DFT results

HSE06 predicts that Rb2ZnS2 in Ibam has a computed minimum direct band gap of 3.77 eV. r2SCAN gives Ca3La(BO3)3 in #38 a computed minimum direct band gap of 4.85 eV. HSE06 predicts that Tl2HgSnSe4 in #121 has a computed minimum direct band gap of 1.14 eV. In experiments on it, the band gap is 1.26 eV. HSE06 predicts that La2BiO4Cl in P4mm has a computed minimum direct band gap of 3.08 eV. HSE06 gives K2TeO3 in #147 a computed minimum direct band gap of 4.98 eV. HSE06 predicts that MgP2H2F10 in #2 has a computed minimum direct band gap of 9.60 eV. HSE06 predicts that Na4CdO3 in Imm2 has a computed minimum direct band gap of 2.64 eV. HSE06 predicts that LiMg2Ta3O10 in #38 has a computed minimum direct band gap of 4.92 eV, a crystallographic density D_x of 6.45 g cm⁻³ and an E_hull (compound itself excluded from the hull) of 14 meV atom⁻¹. PBE0 gives Li5OBr3 in #71 a computed minimum direct band gap of 6.50 eV and a crystallographic density D_x of 3.25 g cm⁻³. HSE06 predicts that IrSbS in P21/c has a computed minimum direct band gap of 1.83 eV. r2SCAN predicts that Ba3Y(PO4)3 in #161 has a computed minimum direct band gap of 5.68 eV. HSE06 predicts that orthorhombic SiS2 in Ibam has a computed minimum direct band gap of 4.11 eV. HSE06 gives K2LiAuS2 in #66 a computed minimum direct band gap of 3.51 eV. HSE06 gives SnSO4 in #62 a computed minimum direct band gap of 5.42 eV. HSE06 gives Li2ZrN2 in #164 a computed minimum direct band gap of 3.54 eV. HSE06 predicts that WB2Se3S in P3m1 has a computed minimum direct band gap of 2.46 eV.